Computed values

crystal; space group; case; method; K_0 [GPa]; expt.
LiLa(CO3)2; C2/c; -; r2SCAN+rVV10; 102; -
Os3Sb2As4; P21; -; r2SCAN; 162; -
KSc(CO3)2; R-3; -; r2SCAN+rVV10; 57; -
FeNiP4; P21; -; r2SCAN; 166; -
CrSiO3(OH); Pm; -; r2SCAN; 210; -
MnHAsO4; P21/m; -; r2SCAN+U; 145; -
nickel monoboride; Cmcm; without spin polarization; r2SCAN; 278; -
Tl2PbSb2Te5; R3m; -; r2SCAN+rVV10; 36; -
K2Na3AuO4; C2/m; -; r2SCAN+rVV10; 51; -
PdTeI; P42/mmc; -; r2SCAN+rVV10; 33; -
B2 CaTl; -; -; r2SCAN; 37; -
Ba2MnRuO6; I4/mmm; -; r2SCAN+U; 145; -
WIrB4; Pmmn; without spin polarization; r2SCAN; 316; -
Pb2WO5; C2/m; -; r2SCAN; 35; -
LiYZn2Si2; P-3m1; -; r2SCAN; 77; -
Rb2Tl2In; P1; -; r2SCAN+rVV10; 18; -
NbPt2; Cmcm; no spin; PBE; 226; -
RhPd; P63/mmc; without spin polarization; r2SCAN; 232; Rh0.5Pd0.5 (fcc solid solution, Fm-3m): bulk modulus 223 GPa (300 K, synchrotron XRD in diamond anvil cell)
LaGdN2; R-3m; -; r2SCAN; 143; -
NpOSe; P4/nmm; -; r2SCAN; 115; -
ZrWZn; Imma; -; PBE; 156; -
KLaHg2O4; C2/m; -; r2SCAN; 31; -
Tl2C15F2; P1; -; r2SCAN+rVV10; 101; -
GdCu4In; F-43m; -; r2SCAN; 114; -
Mg3NiCuSb3; P3m1; -; r2SCAN; 68; -
zircon-type neodymium chromate(V); -; -; PBE; 113; -
Ti6Si2B; P-62m; -; r2SCAN; 158; -
Ni2PdF6; P-31m; -; r2SCAN+rVV10; 110; -
Re2B; I4/mcm; -; r2SCAN; 402; -
MgAgAu; P63/mmc; -; r2SCAN; 91; -
sodium auride; Fd-3m; -; r2SCAN; 50; -
VMnFeSi; F-43m; -; PBE; 255; -